Computed values

Q: What does revPBE give for LiVBr4 in No. 109?
A: The highest spin magnetic moment among all atomic sites is 1.874 μB.

Q: What does PBE give for Gd2CuO4 in I4/mmm (-0.5% uniaxial strain along [001])?
A: The highest spin magnetic moment among all atomic sites is 6.768 μB, the energy relative to the unstrained structure is 0.295 meV atom⁻¹ and the axial stress under uniaxial loading (tensile positive) is -1.065 GPa.

Task: estimate the r²SCAN result for PbVO3 in P4mm (+0.8% biaxial strain in the (110) plane).
Answer: highest spin magnetic moment among all atomic sites 1.010 μB, energy relative to the unstrained structure 0.639 meV atom⁻¹ and direction-averaged in-plane stress σip (positive for tension) 1.301 GPa

Q: What does PBE give for CsFeS2 in Immm (+1.5% biaxial strain in the (001) plane)?
A: The highest spin magnetic moment among all atomic sites is 2.843 μB, the energy relative to the unstrained structure is 1.878 meV atom⁻¹ and the direction-averaged in-plane stress σip (positive for tension) is 0.620 GPa.

Task: estimate the r²SCAN result for K5Fe2VO6 in I-42d.
Answer: highest spin magnetic moment among all atomic sites 3.460 μB

Q: What does LDA give for manganese phosphorus trisulfide in No. 12 ([010] axis strained by +1.5%, remaining dimensions unchanged)?
A: The highest spin magnetic moment among all atomic sites is 4.536 μB.
In experiments on unstrained MnPS3 (C2/m), the ordered moment is 4.43 μB (for Mn, by neutron diffraction).

Task: estimate the r²SCAN result for BaCoMnF7 in C2.
Answer: highest spin magnetic moment among all atomic sites 3.840 μB

Q: What does r²SCAN give for InNiHfF7 in No. 63?
A: The highest spin magnetic moment among all atomic sites is 1.790 μB.

Task: estimate the r²SCAN result for Cr5Tl7O12 in No. 12.
Answer: highest spin magnetic moment among all atomic sites 2.950 μB

Task: estimate the PBE+D3(BJ) result for VNb3S4Se4 in No. 164 ((0001) plane strained biaxially by -1%) (remark: doubtful).
Answer: highest spin magnetic moment among all atomic sites 0.574 μB

Task: estimate the r²SCAN result for Mn2PCl in No. 8.
Answer: highest spin magnetic moment among all atomic sites 3.953 μB

Task: estimate the r²SCAN result for Mn2CuTa2O8 in No. 2.
Answer: highest spin magnetic moment among all atomic sites 4.480 μB